Calculated properties

| formula | symmetry | observed | functional | remark | result |
|---|---|---|---|---|---|
| beta-strontium carbodiimide | R-3m | - | r2SCAN+D3 | - | theoretical smallest valence-to-conduction band separation at the same k-point 4.54 eV |
| barium manganese trioxide | P6_3mc | - | RPBE | - | highest zone-centre mode frequency (LO/TO splitting included) 634 1/cm |
| dipotassium sulfate | Pnma | - | B3LYP | - | theoretical smallest valence-to-conduction band separation at the same k-point 7.24 eV |
| B2 YAu | Pm-3m | - | r2SCAN | - | binding energy per atom relative to free atoms 4.69 eV atom⁻¹ |
| Fe4O5 | Cmcm | volume = 9.94 Å³/atom (diffraction) | revPBE+D3 | D3 may have made this false | atomic volume 10.0 A^3/atom |
| antimony arsenide | R3m | - | BEEF-vdW | - | ΔEf 0.00 eV atom⁻¹ |
| Cs2ZnSn3Se8 | P2_12_12_1 | band gap = 2.12 eV (orthorhombic) | HSE06, corrected for spin-orbit coupling | it relaxed far from the starting structure | theoretical smallest valence-to-conduction band separation at the same k-point 2.30 eV |
| LuN | Fm-3m | band gap = 1.6 eV (rock-salt) | HSEsol | - | theoretical band gap 0.72 eV |
| demicheleite-(Br) (bismuth thiobromide) | - | optical gap = 1.96 eV (optical absorption) | rVV10 | - | theoretical band gap 1.78 eV |
| cubic titanium(IV) bromide | - | volume = 35.67 Å³/atom (diffraction) | PET-OMat (a learned potential that was trained on PBE), at its own relaxed structure and not DFT's | - | atomic volume 47.5 A^3/atom |
| chalcopyrite cadmium germanium diarsenide | I-42d | C33 = 83.4 GPa (chalcopyrite, single crystal, 290 K, ultrasonic wave velocity), C44 = 43.2 GPa (single crystal), C66 = 40.8 GPa (chalcopyrite, single crystal, 290 K, ultrasonic wave velocity) | B3LYP | - | stiffness matrix element C33 74.7 GPa; stiffness matrix element C44 39.3 GPa; stiffness matrix element C66 35.5 GPa |
| smithsonite (zinc(II) carbonate) | - | bulk modulus = 124 GPa (compression equation of state) | r2SCAN, Reuss's bound, as under hydrostatic pressure | - | K0 138 GPa |
| orthorhombic silicon(IV) selenide | - | SiSe2 (phase not stated): band gap = 2.4 eV | AM05 | it relaxed far from the starting structure | theoretical band gap 2.58 eV |
| FeOCl | Pmmn | formation enthalpy = -411 kJ/mol (powder, 298.15 K, HCl solution calorimetry) | PBE0 | - | ΔEf -1.49 eV atom⁻¹ |
| chalcopyrite zinc tin diphosphide | - | - | AM05 | - | stiffness matrix element C33 110 GPa; stiffness matrix element C44 54.1 GPa; stiffness matrix element C66 53.9 GPa |
| thallium bismuth ditelluride | R-3m | - | PBE0 | - | ΔEf -0.35 eV atom⁻¹ |
| GdVO4 | I41/amd | - | AM05 | - | G (polycrystalline average) 46.4 GPa; polycrystalline Young's modulus E 124 GPa; polycrystalline Poisson's ratio ν 0.337; stiffness matrix element C11 223 GPa; stiffness matrix element C12 43.8 GPa; stiffness matrix element C13 82.3 GPa |
| molybdenum(V) fluoride | C2/m | formation enthalpy = -1385 kJ/mol | HSE06 | it relaxed far from the starting structure | ΔEf -2.58 eV atom⁻¹ |
| anhydrous lithium hydroxide | P4/nmm | volume = 9.08 Å³/atom (diffraction) | r2SCAN0 | - | atomic volume 8.7 A^3/atom |
| Pb3Bi(PO4)3 | Cc | - | SCAN | - | ΔEf -2.04 eV atom⁻¹ |
| half-Heusler TiPtSn | F-43m | - | PBEsol | - | ΔEf -0.85 eV atom⁻¹ |
| KI | Fm-3m | bulk modulus = 11.51 GPa (NaCl structure, ultrasonic) | PBE | - | K0 11 GPa |
| Bi4Si3O12 | I-43d | - | HSEsol | - | ε∞ 3.77 |
| rutile NiF2 | P42/mnm | shear modulus = 45.9 GPa (rutile, 300 K, Hill average from single-crystal elastic constants, ultrasonic pulse), Poisson's ratio = 0.331 (rutile, 300 K, Hill average from single-crystal elastic constants, ultrasonic pulse), C11 = 145 GPa (300 K, ultrasonic pulse superposition), C13 = 90.9 GPa (300 K, ultrasonic pulse superposition), C33 = 220.8 GPa (300 K, ultrasonic pulse superposition) | r2SCAN | - | G (polycrystalline average) 45.6 GPa; polycrystalline Young's modulus E 122 GPa; polycrystalline Poisson's ratio ν 0.342; stiffness matrix element C11 153 GPa; stiffness matrix element C13 98.3 GPa; stiffness matrix element C33 230 GPa |
| Li2GeO3 | Cmc21 | - | PET-OMat, harmonic, on a structure that the potential relaxed and DFT didn't | without LO-TO splitting | highest Γ-point phonon frequency 760 1/cm |
| Bi3O4Cl | C2/c | - | vdW-DF3-opt2 | - | ΔEf -1.39 eV atom⁻¹ |
| alpha′-NaV2O5 | - | - | HSEsol | - | ΔEf -2.49 eV atom⁻¹ |
| NbAu2 | P6/mmm | volume = 16.69 Å³/atom (diffraction) | PBEsol | - | atomic volume 16.8 A^3/atom |
| 9R-BaRuO3 | R-3m | - | HSE06+D3 | - | ΔEf -1.94 eV atom⁻¹ |
| rock-salt lanthanum monosulphide | - | - | PBE0 | - | stiffness matrix element C33 204 GPa; stiffness matrix element C44 24.6 GPa; stiffness matrix element C66 24.6 GPa |
| Os | P63/mmc | bulk modulus = 373 GPa (hcp) | r2SCANh | - | K0 450 GPa |
| dilithium metasilicate | Cmc2_1 | - | BLYP | - | theoretical smallest valence-to-conduction band separation at the same k-point 5.53 eV |